Calculated properties

Within DFT-r2SCAN, ThCr2Si2-type LaCo<sub>2</sub>Si<sub>2</sub> is found to have a magnetic moment per atom of 0.00 μ_B/atom.

Within DFT-r2SCAN, pyrite-type NiSe2 (space group Pa-3) is found to have a magnetic moment per atom of 0.00 μ_B/atom.

When LiCoPO4 (olivine, orthorhombic, Pnma) is measured, the saturation moment per atom is 0.5143 μB (along b, pulsed-field magnetization). LiCoPO<sub>4</sub> (space group C2/c) was studied in r²SCAN+U, where its magnetic moment per atom equals 0.00 μ_B/atom.

MnGa2TeSe3 (space group P1) was studied in r²SCAN+rVV10, where its magnetic moment per atom equals 0.00 μ_B/atom.

Sr<sub>4</sub>MnRuO<sub>8</sub> (space group Cmmm) was studied in r²SCAN+U, where its magnetic moment per atom equals 0.00 μ_B/atom.

MnTi<sub>2</sub>O<sub>5</sub> (space group Cmcm) was studied in r²SCAN+U, where its magnetic moment per atom equals 0.00 μ_B/atom.

Within DFT-r2SCAN, CuPdF4 (space group P21/c) is found to have a magnetic moment per atom of 0.17 μ_B/atom.

Within r²SCAN+U, GaVO<sub>3</sub> (space group Cmcm) is found to have a magnetic moment per atom of 0.00 μ_B/atom.